DFT results

compound & space group & case & functional & remark & V/N [Å^3/atom] & experimental value \\
\hline
tetragonal Mg2SSe & P-4m2 & - & CHGNet 0.3.0 (machine-learned potential) & - & 25.1 & - \\
tetragonal RhCuAl2 & P4/mmm & -1% biaxial strain in the (001) plane & DFT (PBEsol) & - & 13.1 & - \\
monoclinic MnCuB8 & C2/m & at 1.5 GPa & DFT (PBEsol) & - & 7.7 & - \\
monoclinic ScRh6C2Se2 & Pm & - & DFT (PBEsol) & - & 14.0 & - \\
tetragonal iron distannide (FeSn2) & P4/mmm & - & MACE-MPA-0 (machine-learned potential) & - & 20.5 & FeSn2 (I4/mcm): volume = 18.97 Å³/atom (diffraction) \\
rock-salt YSe & Fm-3m & - & r2SCAN meta-GGA & - & 23.9 & volume = 23.19 Å³/atom (diffraction) \\
hexagonal MnAgP & P-62m & - & MACE-MPA-0 (machine-learned potential) & not the ground state & 16.4 & - \\
Cd3STe2 & Cm & +1.2% biaxial strain in the (001) plane & Stillinger-Weber (force field) & - & 31.2 & - \\
tetragonal ZrTaC2 & P4/mmm & - & SevenNet-0 (machine-learned potential) & - & 12.1 & - \\
orthorhombic Na2PtO3 & Fddd & -3% biaxial strain in the (001) plane & PET-MAD-S 1.6 (machine-learned potential) & - & 10.6 & unstrained Na2PtO3 (Fddd): volume = 11.17 Å³/atom (diffraction) \\
TiSiC2 & R3m & - & BLYP & - & 12.2 & - \\
hexagonal EuCo2Al9 & P6/mmm & +1.5% uniaxial strain along [1-100] & MACE-MPA-0 (machine-learned potential) & - & 17.5 & unstrained EuCo2Al9 (P6/mmm): volume = 17.40 Å³/atom (293 K, diffraction) \\
SnC3 & Pmm2 & - & PBE+D3(BJ) & - & 12.7 & - \\
monoclinic Ta5TiC3Si3 & Cm & -0.75% biaxial strain in the (001) plane & PET-OMAD-S (machine-learned potential) & - & 13.5 & - \\
InHgO & P4/mmm & - & DFT (PBE) & - & 20.4 & - \\
trigonal TaW2Mo3N6 & P3m1 & +0.75% biaxial strain in the (11-20) plane & PET-OMAD-S (machine-learned potential) & - & 11.8 & - \\
trigonal Ti2SSe2Te & P3m1 & - & PBE+D3(BJ) & - & 21.4 & - \\
trigonal InAl2P3 & P3m1 & -2.4% biaxial strain in the (0001) plane & GFN1-xTB (tight binding) & - & 22.4 & - \\
HfTa2ZrSi4 & Pmm2 & - & SevenNet-l3i5 (machine-learned potential) & doubtful: it relaxed to a cell whose proportions differ from the given one's by over 8% & 17.9 & - \\
Hf2SiN4 & Fd-3m & - & r2SCAN meta-GGA & - & 11.5 & - \\
tetragonal PdPb2 & I4/mcm & - & r2SCAN meta-GGA & - & 23.5 & volume = 22.95 Å³/atom (diffraction) \\
trigonal Cd3Zn3Se2Te4 & P3m1 & - & Stillinger-Weber (force field) & - & 28.9 & - \\
HgZnS2 & R-3m & - & DFT (PBE) & - & 19.1 & - \\
γ-molybdenum monocarbide & P-6m2 & - & PBE+SOC & - & 10.4 & - \\